According to MACE-MPA-0 (machine-learned potential), LiBeP (#194) has a mean atomic volume of 14.6 Å³ per atom. In the lab, LiBeP (P4/nmm) shows a volume of 13.15 Å³/atom (diffraction).
According to vdW-DF2, Sb$_{2}$TeSe$_{2}$ (#12) (remark: doubtful: it includes the strain energy of another functional's geometry) has a formation energy from the elements of -0.09 eV per atom.
According to r2SCAN+SOC, Lu$_{3}$TiSn$_{2}$N$_{2}$ (#156) has a DOS within ~0.2 eV of E$_{F}$ of 0.401 states/eV per atom.
According to DFT-LDA, Sn5Ge6C (P3m1) (remark: doubtful: it includes the strain energy of another functional's geometry) has a formation energy from the elements of 0.38 eV per atom.
At the r2SCAN+rVV10 level, FeC$_{6}$Ge$_{2}$N$_{6}$ (#147) (at 1 GPa) (remark: doubtful: the cells may differ in a second way, such as a distortion that only some of them made, so their differences needn't come from the stated change) shows a mean atomic volume of 14.3 Å³ per atom.
At the MACE-MPA-0+D3(BJ) (machine-learned potential) level, ScAl$_{2}$Ga$_{2}$N$_{5}$ (#119) (remark: without LO-TO splitting) shows a top zone-centre optical mode of 786 cm-1.
At the DFT-LDA level, TiFeAs (P-62m) shows a DOS within ~0.2 eV of E$_{F}$ of 0.844 states/eV per atom.
At the rev-vdW-DF2 level, silver(II) trifluoromethanesulfonate (#2) shows a formation energy from the elements of -1.31 eV per atom.
According to r²SCAN, RuCo$_{4}$Ni$_{3}$ (#12) has an avg. NN distance at the Ru site (12 neighbors) of 2.528 angstrom.
At the GGA-PBEsol level, HfZr2Pt4Sb4 (I-42m) shows a formation energy from the elements of -0.89 eV per atom.
At the MN12-SX level, Rb$_{2}$Li$_{4}$UO$_{6}$ (#164) shows a calculated smallest direct gap of 4.552 eV.
According to PBE0@PBE, WZ aluminium arsenide (+2% uniaxial strain along [0001]) has a calculated E$_{gap}$ of 2.87 eV. Experiment gives unstrained AlAs (F-43m) a band gap of 2.23 eV (4 K).
According to r2SCAN+D3(BJ), SnSiO$_{3}$ (#63) (remark: doubtful: it includes the strain energy of another functional's geometry) has a formation energy from the elements of -2.01 eV per atom.
At the r²SCAN level, MgCr$_{5}$Te$_{8}$ (#216) shows a net magnetic moment μ of 1.14 μB per atom.
At the r²SCAN level, ZrSi2 (Cmcm) (at 15 GPa) shows a calculated E$_{gap}$ of 0.00 eV. In the lab, ZrSi2 (Cmcm) at ambient pressure shows a band gap of 0 eV (metallic, no gap).
At the GGA-PBEsol level, V2MoSn (Ama2) shows a DOS within ~0.2 eV of E$_{F}$ of 0.644 states/eV per atom.
According to r²SCAN, NbMoCu$_{3}$Al$_{3}$ (#25) (+1.2% uniaxial strain along [001]) has an a-axis lattice constant of 3.775 angstrom, a cell length b of 3.899 angstrom, a lattice parameter c of 7.760 angstrom, a theoretical density of 6.695 g/cm³, a mean nearest-neighbour (NN) spacing of 2.619 angstrom and a minimum distance from Al to its nearest neighbors of 2.536 angstrom.
At the GAM level, α-elemental tantalum shows a DOS within ~0.2 eV of E$_{F}$ of 1.321 states/eV per atom and a Fermi-surface average of v$_{F}$ of 5.574 10⁵ m/s.
According to r2SCAN+rVV10, WMo$_{2}$Te$_{6}$ (#12) has a mean atomic volume of 25.8 Å³ per atom.
At the TM level, NbWPd8 (P4/m) shows a mean atomic volume of 14.9 Å³ per atom.
At the GGA-PBEsol level, TaCo (P21/m) (remark: doubtful: it relaxed to a cell whose proportions differ from the given one's by over 8%) shows a DOS within ~0.2 eV of E$_{F}$ of 0.539 states/eV per atom, a Fermi-surface average of v$_{F}$ of 2.718 10⁵ m/s, a VRH shear modulus G of 95.32 GPa, an E$_{VRH}$ of 253.6 GPa, a ν (Hill average) of 0.330 and a longitudinal wave velocity of the polycrystalline aggregate of 5.126 km s⁻¹.
At the rev-vdW-DF2 level, Sc$_{2}$CI$_{2}$ (#164) (-1% biaxial strain in the (0001) plane) shows a ΔE vs. the undeformed cell of 2.312 meV per atom and an average in-plane normal stress (+ tensile, − compressive) of -1.523 GPa.
According to HSE, Cs$_{2}$PtTeO$_{6}$ (#164) has a formation energy from the elements of -1.20 eV per atom.
At the GGA-PBEsol level, NbRuCo$_{4}$ (#216) (+1.5% biaxial strain in the (111) plane, other dimensions held) shows a mean nearest-neighbour (NN) spacing of 2.467 angstrom, a minimum distance from Co to its nearest neighbors of 2.331 angstrom and a d$_{max}$ from Co to its first coordination shell of 2.374 angstrom.
At the r2SCAN+rVV10 level, LaMnAl6 (P4/mmm) (spins alternating (100) planes) (remark: doubtful: it includes the strain energy of another functional's geometry) shows an E − E$_{FM}$ (FM-initialized reference) of 94.61 meV per Mn atom.
According to r²SCAN, cobalt metal (#223) has a C44 of 58.89 GPa, a highest spin magnetic moment among all atomic sites of 1.992 μ_B, a ν (Hill average) of 0.333, a longitudinal wave velocity of the polycrystalline aggregate of 5.997 km s⁻¹, a transverse wave speed c$_{T}$ in a polycrystalline solid of 3.001 km s⁻¹ and a θ$_{D}$ from the mean sound velocity of 451.7 K. When Co (P63/mmc) is measured, the Poisson's ratio is 0.3 and the longitudinal speed of sound is 5.88 km/s (293 K). When Co (hcp, P63/mmc) is measured, the transverse speed of sound is 3037 m/s, or 3.037 km/s (polycrystal) and the Debye temperature is 386 K (298 K, calorimetric). When Co (phase not stated) is measured, the ordered moment is 1.71 μB (for Co, spin moment, 3d plus 4s, neutron diffraction).
According to r2SCAN+rVV10+SOC, C$_{4}$H$_{6}$N$_{2}$S$_{2}$Sn (#59) (at 2 GPa) has a calculated E$_{gap}$ of 3.94 eV.
At the PET-MAD-S 1.6 (machine-learned potential) level, ZnGeSb (P-3m1) shows a formation energy from the elements of 0.05 eV per atom.
According to GGA-PBEsol, ZrNi$_{2}$Sb (#194) has a DOS within ~0.2 eV of E$_{F}$ of 0.743 states/eV per atom, a VRH shear modulus G of 68.98 GPa, an E$_{VRH}$ of 181.6 GPa, a C11 of 269.8 GPa, a C12 of 147.6 GPa and a C13 of 109.3 GPa.
At the GW (G0W0@PBE) level, Al$_{5}$InP$_{2}$As$_{4}$ (#156) (+1% uniaxial strain along [1-100]) shows a calculated smallest direct gap of 1.981 eV.
According to r²SCAN, Ti$_{2}$HfVN$_{4}$ (#160) (+3% biaxial strain in the (0001) plane) has a calculated E$_{gap}$ of 0.00 eV.
At the HSE level, GeSe2 (I-42d) (at 4 GPa) shows a mean atomic volume of 24.2 Å³ per atom.